Calculated properties

sodium beryllium arsenide NaBe₄As₃ (#166); SevenNet-l3i5 (machine-learned potential); minimum optical phonon frequency ω_min at the Γ point (imaginary modes negative): 29.92 cm^-1
Ba-Li-Pt compound BaLiPt (#129); PET-MAD-S 1.6 (machine-learned potential); Hill shear modulus: 16.20 GPa; VRH Young's modulus: 42.45 GPa; second-order elastic constant C11: 71.05 GPa; second-order elastic constant C12: 26.32 GPa; second-order elastic constant C13: 31.29 GPa; second-order elastic constant C33: 36.10 GPa
C6H4ClN3 (P-1), at 1 GPa; B3PW91; computed band gap E_g: 4.10 eV
Ca₃SbBrCl₂ (#123); BLYP; volume: 32.8 Å³/atom
C₂₀H₁₀N₄S₂ (#2), P = 1 GPa; r²SCAN+D3(BJ); volume: 10.4 Å³/atom
SrCo₂GeP (#8); DFT-PBEsol; volume: 16.3 Å³/atom
Nb-Ir-Co-Al compound NbIrCoAl (#131); DFT-PBEsol; net magnetization: 0.43 μB/atom
triclinic CuWO4 (P-1), at 6 GPa; PET-OMat-S (machine-learned potential); volume: 11.0 Å³/atom [lab value: CuWO4 (P-1) at ambient pressure: volume 11.10 Å³/atom (diffraction)]
CsHgNO₃Cl₂ (#194); DFT-r2SCAN; ΔH_f: -0.97 eV per atom
Ga₄PAsSb₂ (#38), P = 1 GPa; MACE-MPA-0 (machine-learned potential); Hill shear modulus: 29.82 GPa; VRH Young's modulus: 76.68 GPa; polycrystalline Poisson's ratio ν (Hill average): 0.286; longitudinal sound velocity v_l (polycrystalline): 4.398 km/s; v_t (polycrystal): 2.409 km/s; Debye temperature (elastic): 272.1 K
Pd-Cu compound Pd₇Cu₂ (#12); DFT-HSE06; volume: 14.3 Å³/atom
GaBPAs (#25); DFT-HSE06 (remark: doubtful: it includes the strain energy of another functional's geometry); ΔH_f: -0.16 eV per atom
Sb₄TeSe₃Cl₄ (#156), -2.4% (0001) biaxial strain; r²SCAN+D3(BJ); hole effective mass (harmonic mean over directions): 0.896 m0; strain energy: 5.449 meV/atom; mean in-plane stress σ_∥ (positive = tensile): -1.303 GPa
gallium tantalum niobium oxide Ga₄TaNb₃O₁₆ (#5), -3.6% [001] uniaxial strain; GW (G₀W₀@r²SCAN); computed band gap E_g: 4.92 eV
copper molybdenum fluoride CuMoF₆ (#194); DFT-PBEsol; net magnetization: 0.12 μB/atom
CuSnGeO5 (C2/c); vdW-DF-cx; maximum site-projected spin moment: 0.578 Bohr magnetons